First-principles data

1. Ir3Co4Pt (P4mm): HSE06 (remark: doubtful: it includes the strain energy of another functional's geometry) E_form -0.1 eV/atom
2. Pb1 S1 Sn1 Te1 (Pmm2): MS2 E_form -0.4 eV/atom
3. Lu2O3 (R-3c): HSE06 E_form -3.6 eV/atom; vs measured: Lu2O3 (Ia-3): formation enthalpy -1878 kJ/mol (powder, 298 K, combustion calorimetry)
4. Sr4SiGeO8 (Pc): AM05 (remark: doubtful: it includes the strain energy of another functional's geometry) E_form -2.9 eV/atom
5. Y2Pt2In (P4/mbm): PET-MAD-S 1.6 (machine-learned potential) E_form -1.2 eV/atom
6. ordered PbS0.6Te0.4 (R-3m): HSE06 (remark: doubtful: it includes the strain energy of another functional's geometry) E_form -0.5 eV/atom
7. Co3NiCu2 (P-6m2): PET-OMat-S (machine-learned potential) E_form 0.1 eV/atom
8. P1 Pd2 (Cmc21): PET-MAD-S 1.6 (machine-learned potential) E_form -0.4 eV/atom